Formula; Symmetry; Case; Method; Remark; Result; lab value
Cu1 Dy1 Se3 Sr1; Pnma; -; r2SCAN; -; heat of formation -1.8 eV/atom; -
As4 Si3; I4̄2m; Va(Si)×; r2SCAN; -; total magnetic moment change ΔM upon vacancy formation 0.00 μ_B; -
Ca3Co16GaO32; P1; -; r²SCAN+U; -; "maximum local moment m_max 1.85 μ_B; net magnetization 0.00 T"; -
Ga8 Gd7 La1 O24; Cm; (201̄) facet; r2SCAN; -; E_surf 1.5 J/m2; -
As2 Eu1 Sr1; P6̄2m; -; r²SCAN+rVV10; -; heat of formation -1.3 eV/atom; -
Ge2 Pr1 Rh2; I4/mmm; -; r2SCAN; -; cell volume per atom 18 Å³/atom; volume 17.95 Å³/atom (diffraction)
As1 Se3 Y4; I4/mmm; (001) facet; r2SCAN; on the YSe side of (001), next to Y; "r2SCAN E_act for surface dissociation of H₂ (gas-phase initial state) 0.75 eV; DFT-r2SCAN reaction barrier for H₂ dissociation from the adsorbed molecular precursor 0.89 eV; TS energy for H₂ bond scission calculated with the r2SCAN meta-GGA 0.75 eV; adsorption energy ΔE_ads of H₂ dissociated into neighboring fragments, calculated with r2SCAN 0.00 eV"; -
BSe; R-3m; -; the study of doping limits (r²SCAN+rVV10, against HSE06's band edges); -; E_CBM − E_pin for n-type doping 0.10 eV; -
As1 In1 Se3; Cmc2₁; -; HSE06; -; calculated minimum direct band gap 1.77 eV; -
ScRh2Si; Cmcm; -; r2SCAN; -; "shear modulus G 77 GPa; modulus of elasticity 203 GPa"; -
GdRh2Zn; P4/mmm; -; r2SCAN; the magnetic order is undecided; "maximum local moment m_max 6.99 μ_B; net magnetization 0.00 T; Fermi-level spin polarization magnitude 0.00 %; ferromagnetic stabilization energy relative to the lowest competing magnetic order -2 meV per magnetic atom"; -
CsRuS2; C2/c; (010) surface; r2SCAN; -; E_vac − E_VBM 3.4 eV; -
magnesium fluoride; Pa3̄; Tl(Mg); the study of a defect in DD-RSH-CAM (with r²SCAN's lattice and size correction); -; "DD-RSH-CAM donor ionization energy 5.79 eV; defect acceptor ionization energy E_A − E_V from DD-RSH-CAM 8.41 eV; depth of the deepest CTL from the closest band edge (DD-RSH-CAM functional) 5.79 eV"; -
Zn3BeSe4; P-43m; -; LDA; -; calculated energy gap 1.9 eV; -
K2 O18 Te4 U3; P1̄; -; r²SCAN+rVV10; -; calculated energy gap 2.2 eV; -
Al4 Ca3 O10 Zn1; Pca2₁; (100) facet; r2SCAN; -; E_surf 1.5 J/m2; -
ordered TiGe₀.₅Si₁.₅; Pmmn; dilute Ru dopant; r2SCAN; -; "E_sol(Ru) -0.26 eV; enthalpy of solution of Ru at saturation 1.34 eV; Ru solute misfit volume ΔV 1.1 Å^3"; -
delafossite YCuO₂; R3̄m; -; r²SCAN+rVV10; -; magnetic moment 0.0 μB per atom; -
Sr2Cd2P3; C2/m; -; r2SCAN; -; "ρ_calc 4.77 g/cc; signed distance to the hull of all other phases (positive above) 11 meV per atom; cohesive energy 3.16 eV/atom"; -
Al3 Dy1; Pm3̄m; (111) facet; r2SCAN; -; E_surf 1.4 J/m2; -
Cd1 O3 Zn2; Cmc2₁; -; r2SCAN; -; "shear modulus G 31 GPa; modulus of elasticity 87 GPa"; -
Cr1 Se3 Si1; R3̄; -; r²SCAN+rVV10; -; exfoliation energy per unit area 18.4 meV/Å^2; -
Be1 P4 Si2 Zn1; I4̄; -; HSE06; -; magnetic moment 0.0 μB per atom; -
Ca7 Ga3 N2; Cmmm; -; PBEsol; -; "ρ_calc 3.18 g/cc; signed distance to the hull of all other phases (positive above) 18 meV per atom; D(E_F) 0.56 per eV per atom"; -